Simulation summary

NpMnF6 (I4/m) by r2SCAN+U => atomic volume 19.2 Å³/atom
CrWI2Cl4 (P-1) by r2SCAN+U => atomic volume 31.7 Å³/atom
AlCaBO4 (I-4) by DFT (r2SCAN) => atomic volume 11.7 Å³/atom [experiment: AlCaBO4 (Ccc2): volume 12.89 Å³/atom (diffraction)]
MnNiRb2Br6 (I4/m) by r2SCAN+U+rVV10 => atomic volume 28.3 Å³/atom
BeBa2H6 (C2) by DFT (r2SCAN) => atomic volume 16.4 Å³/atom
InY3 (P63/mmc) by DFT (r2SCAN) => atomic volume 29.2 Å³/atom
Ir2Hf3 (P4/mbm) by DFT (PBE) => atomic volume 19.3 Å³/atom
CrCdCs2Cl6 (I4/mmm) by r2SCAN+U+rVV10 => atomic volume 27.3 Å³/atom
FeYSbO6 (P312) by r2SCAN+U => atomic volume 12.4 Å³/atom
Nb2Hf2O9 (R-3m) by DFT (PBE) => atomic volume 24.6 Å³/atom
BiAgO2 (P21/m) by DFT (r2SCAN) => atomic volume 18.2 Å³/atom
CoLu2Si3 (P6/mmm) by DFT (r2SCAN) => atomic volume 17.2 Å³/atom